DFT results

## IrO2 in P42/mnm
SevenNet-0 (machine-learned potential) results
mean atomic volume: 11.0 Å3/atom
expt.: volume 10.68 Å³/atom (diffraction)

## InGaAl2N4 in P-42m
RPBE results
mean atomic volume: 12.3 Å3/atom

## Li8SiGeO8 in Amm2, +0.5% [010] uniaxial strain
PET-MAD-S 1.6 (machine-learned potential) results
mean atomic volume: 9.2 Å3/atom

## kyanite (Al2SiO5) in P-1
r²SCAN results
mean atomic volume: 9.2 Å3/atom
expt.: volume 9.17 Å³/atom (diffraction)

## BaMn2Bi2 in I4/mmm, biaxial ε_∥ = +2.4%, (100) plane
PBEsol results
mean atomic volume: 28.1 Å3/atom

## Bi3Te2Se in P3m1, biaxial ε_∥ = -0.8%, (0001) plane
PBE+D3(BJ) results
mean atomic volume: 31.8 Å3/atom

## matlockite (PbFCl) in P4/nmm
SevenNet-l3i5 (machine-learned potential) results
mean atomic volume: 21.1 Å3/atom
expt.: volume 20.31 Å³/atom (diffraction)

## TiTaSiGe in Pmmm, biaxial ε_∥ = +2%, (001) plane
r²SCAN results
mean atomic volume: 16.1 Å3/atom

## FeSn2 in Fmmm, -1% uniaxial strain along [001]
SevenNet-0 (machine-learned potential) results
mean atomic volume: 18.6 Å3/atom
expt.: unstrained FeSn2 (I4/mcm): volume 18.92 Å³/atom (295 K, diffraction)

## CuAlGaSe4 in I-4
PBEsol results
mean atomic volume: 22.5 Å3/atom

## Sn3GeO4 in Cm
rev-vdW-DF2 results
mean atomic volume: 17.1 Å3/atom

## TiSi2 (titanium disilicide) in Fm-3m
PBE results
mean atomic volume: 17.5 Å3/atom
expt.: TiSi2 (Fddd): volume 14.14 Å³/atom (diffraction)